Volume: calculated and measured

orthorhombic Er5Si4. Calculations give 22.29 Å³/atom with r2SCAN. Experiment gives 22.07 Å³/atom (diffraction).

KAl9O14 (P21/c). Calculations give 10.81 Å³/atom with r2SCAN. Experiment gives 10.78 Å³/atom (298 K, diffraction).

2H-WSe2 (P63/mmc). Calculations give 24.27 Å³/atom with PBE, 20.42 Å³/atom with PBEsol, 23.01 Å³/atom with PBE0, 22.97 Å³/atom with HSE06 and 19.51 Å³/atom with LDA. In the lab it is 20.15 Å³/atom (diffraction) and 20.26 Å³/atom (diffraction).

In2Sb2C4N2H16Se7 (C2/c). Calculations give 15.53 Å³/atom with r²SCAN+rVV10. Experiment gives 15.86 Å³/atom (296 K, diffraction).